## Pb3Ge2Si (space group P3m1)
PBE results
E<sub>f</sub>: 0.32 eV/atom

## Pt2Si3 (space group P63/mmc)
PBE results
atomic volume: 16.3 Å3/atom

## RuRhAgAl (space group No. 216), neutral antisite Al on the Ru sublattice, 32 atoms per supercell, pure elements as reference
r2SCAN results
formation enthalpy: -1.55 eV

## VTiO<sub>4</sub> (space group No. 65), (100)-oriented surface, 13.0 Å thick layer
PBE results
N(E) within ~0.2 eV of E<sub>F</sub>: 0.267 states/eV per atom
degree of spin polarisation around E<sub>F</sub>: 99.01 %
maximum local spin moment: 0.975 μB

## CoV<sub>2</sub>O<sub>6</sub> (space group No. 12)
PBEsol results
remark: doubtful: this method may have relaxed the cell to another structure than the given one
cell length a: 9.811 Å
unit-cell parameter b: 3.270 Å
unit-cell edge length c: 6.977 Å
experimental value: a = 9.229, b = 3.503, c = 6.597 Å (4 K, neutron powder diffraction, on the paper's own axes)

## InSe (space group No. 160), ultrathin sheet, 1 monolayer
PET-OMat-S+D3(BJ) (machine-learned potential) results
E<sub>f</sub>: -0.42 eV/atom

## Sn2Ge2H, sheet
PBE results
VBM depth below vacuum: 4.53 eV

## NaNbSe2 (space group P63/mmc), (11-20) surface, 3.5 Å film
PBEsol results
nearest-neighbor distance averaged over all atoms: 2.649 Å
film thickness measured between the outermost atomic centers: 2.147 Å
shortest interatomic distance: 2.560 Å

## Hf<sub>2</sub>TiC<sub>3</sub> (space group No. 164)
PBEsol results
cell length a: 3.194 Å
unit-cell edge length c: 7.787 Å
density: 10.64 g/cm3
nearest-neighbor distance averaged over all atoms: 2.243 Å
shortest interatomic distance: 2.207 Å

## Sb4SeTe5 (space group C2/m), (010) surface, 4.2 Å film
WC results
EA: 3.70 eV

## Fe<sub>3</sub>Co<sub>2</sub>Ni (space group No. 123)
MACE-MPA-0 (machine-learned potential) results
E<sub>f</sub>: -0.01 eV/atom

## GaScO<sub>3</sub> (space group No. 12), (100)-oriented surface, 12.7 Å thick layer
HSE06 results
VBM depth below vacuum: 7.62 eV

## bronze-phase TiO<sub>2</sub>
LDA results
atomic volume: 11.6 Å3/atom
experimental value: TiO2 (P42/mnm): volume = 10.41 Å³/atom (diffraction)

## In<sub>3</sub>PAs<sub>2</sub> (space group No. 156)
PBE0 results
calculated largest eigenvalue gap in the neighborhood of the Fermi level: 1.097 eV
calculated occupied-unoccupied gap: 1.097 eV
experimental value: In3PAs2 (alloy, F-43m): band gap = 0.7 eV (0 K, transmission edge and photoluminescence)

## AgAuCd<sub>2</sub>Sb<sub>2</sub> (space group No. 160), (11-20)-oriented surface, 9.4 Å thick layer
PBE results
vacuum work function: 4.31 eV

## Al<sub>4</sub>SeS<sub>3</sub> (space group No. 156), neutral interstitial Se, 32 atoms per supercell, pure elements as reference
PBE+D3(BJ) results
formation enthalpy: -0.22 eV

## SnGe<sub>5</sub>C<sub>6</sub> (space group No. 157)
PBEsol results
E<sub>f</sub>: 0.45 eV/atom

## GaAs (space group No. 194)
rSCAN results
N(E) within ~0.4 eV of E<sub>F</sub>: 0.433 states/eV per atom

## MnBi<sub>2</sub>Te<sub>4</sub> (space group No. 166), ultrathin sheet, 2 ML
HSE06 results
maximum local spin moment: 4.469 μB

## MgZnO2 (space group Pmn21), (100) surface, 6.5 Å film
PBEsol results
VBM depth below vacuum: 5.78 eV

## B1 CsF, (110)-oriented surface, 8.5 Å thick layer
PBEsol results
γ<sub>surf</sub>: 0.25 J/m²

## Ga<sub>3</sub>Al<sub>3</sub>As<sub>2</sub>PSb<sub>3</sub> (space group No. 157), (10-10)-oriented surface, 18.8 Å thick layer
HSE06@PBE results
VBM depth below vacuum: 4.81 eV

## 3C-Ag, (110)-oriented surface, 17.6 Å thick layer
PBE results
γ<sub>surf</sub>: 0.86 J/m²
experimental value: Ag (Fm-3m): mean surface energy = 1.14 J/m² (crystal-vapor)

## Hf<sub>4</sub>S<sub>2</sub>Se<sub>3</sub>Te<sub>3</sub> (space group No. 156), Hf-site Nb (site 3 of 4), 1/12 substitution
MACE-MPA-0 (machine-learned potential) results
remark: doubtful: it includes the strain energy of another functional's geometry
energy of substitution: 1.52 eV